DFT results

Cs₂Cu₂SSe (space group Amm2) by PBEsol -> volume 33.9 Å³/atom
TiHf2CN2 (space group I4mm) by r2SCAN+SOC -> volume 11.3 Å³/atom
Ti₁₀CdIn (space group C2/m), -2% uniaxial strain parallel to [100] by PBEsol -> volume 17.1 Å³/atom
Sn4Se3Te (space group Cmmm) by PBEsol -> volume 27.4 Å³/atom
SbNS2Cl6 (space group Immm) by PBEsol+D3 -> volume 24.4 Å³/atom [observed: volume = 26.22 Å³/atom (diffraction)]
MgCdSeS (space group Cc) by r2SCAN+D4 -> volume 25.4 Å³/atom
silane (SiH₄) (space group C2/c), 8 GPa by rVV10 -> volume 8.0 Å³/atom
Cu3Au-type HfIr₃ by r2SCAN -> volume 15.3 Å³/atom [observed: volume = 15.13 Å³/atom (diffraction)]
GaIn₄As₃Bi₂ (space group R3m) by PBEsol -> volume 30.7 Å³/atom
Ti₃W₃Ge₂Si (space group P-62m) by TPSS -> volume 15.3 Å³/atom
ruthenium sesquisilicide (Ru₂Si₃) (space group P6₃/mmc) by PET-OMat-S (machine-learned potential) -> volume 15.0 Å³/atom [observed: Ru2Si3 (P-4c2): volume = 13.47 Å³/atom (diffraction)]
cubic Laves phase NbCo₂, +3% uniaxial strain parallel to [111] by r2SCAN+SOC -> volume 12.6 Å³/atom [observed: unstrained NbCo2 (Fd-3m): volume = 12.95 Å³/atom (diffraction)]
LiO (space group P-6m2) by AM05 -> volume 8.4 Å³/atom [observed: LiO (P63/mmc): volume = 8.47 Å³/atom (diffraction)]
ScNbAl4 (space group F-43m) by r2SCAN -> volume 16.7 Å³/atom
TiNi₂ (space group Fd-3m), +1.6% uniaxial strain parallel to [001] by HSE06 -> volume 12.3 Å³/atom
CdIn₄Sb₄S (space group R3m) by r2SCAN -> volume 33.4 Å³/atom